Simulation summary

PW91 predicts that Ag2InVO5 (P4mm, tetragonal) (remark: doubtful) has an average DOS within approximately ±0.2 eV of the Fermi level of 0.225 states/eV per atom. RPBE predicts that Tl6AsSbO6 (Cm, monoclinic) has a computed energy gap of 1.39 eV. rev-vdW-DF2 predicts that AlBN2 (Pmma, orthorhombic) (at p = 3 GPa) has an average electron effective mass of 0.50 m0. PBE predicts that ZnIn2S4 (I-4, tetragonal) (in the unit cell of ZnGa2S4) has a computed direct gap E_g,dir of 1.725 eV. Experiment gives unstrained ZnIn2S4 (P63mc) a band gap of 2.46 eV (powder, diffuse reflectance). PBE+D3(BJ) predicts that Mg2PBr (R3m, rhombohedral) (in the unit cell of Mg2AsBr) has an elastic constant C33 of 28.48 GPa, an elastic constant C44 of 9.27 GPa, a VRH Poisson's ratio of 0.291, an isotropic aggregate V_P of 4.114 km s⁻¹, a transverse acoustic velocity v_T in polycrystalline form of 2.235 km s⁻¹ and an elastic-constant Debye temperature T_D of 244.7 K. PBE gives MgCdSSe (R3m, rhombohedral) a reciprocal of the direction-averaged inverse hole effective mass of 0.415 m0. PBEsol predicts that Al2CO (P-6m2, hexagonal) (at p = 3 GPa) (remark: without LO-TO splitting) has a highest optical phonon frequency at Γ of 768 cm-1. SevenNet-l3i5 (machine-learned potential) gives GaAlP2 (P-4m2, tetragonal) a mean atomic volume of 20.8 A^3/atom. PBEsol predicts that ZrTa3Si8 (Cm) has an E_f of -0.45 eV/atom. PBEsol gives face-centered cubic Au a DOS at E_F of 0.284 states/eV per atom, a mean carrier speed at the Fermi energy of 13.35 10⁵ m/s, a G_H of 25.46 GPa, a polycrystalline Young's modulus (Hill) of 72.80 GPa, an elastic constant C11 of 192.0 GPa and an elastic constant C12 of 163.7 GPa. In experiments on it, the shear modulus is 27 GPa (approximate value), the Young's modulus is 78 GPa (isotropic), the C11 is 186 GPa (single crystal, 298 K, adiabatic) and the C12 is 159 GPa (fcc). rigid-ion Morse (force field) predicts that MgZn2O3 (P-3m1, trigonal) has a mean atomic volume of 9.2 A^3/atom. WC gives zincblende TiC a VRH Poisson's ratio of 0.407, an isotropic aggregate V_P of 7.558 km s⁻¹, a transverse acoustic velocity v_T in polycrystalline form of 2.991 km s⁻¹ and an elastic-constant Debye temperature T_D of 430.4 K. Experiment gives TiC (Fm-3m) a longitudinal speed of sound of 10.09 km/s (ceramic, 96% dense, pulse-echo ultrasonic), a transverse speed of sound of 6.1 km/s (ceramic, 96% dense, pulse-echo ultrasonic) and a Debye temperature of 923 K. Experiment gives TiC (phase not stated) a Poisson's ratio of 0.19 (near-stoichiometric).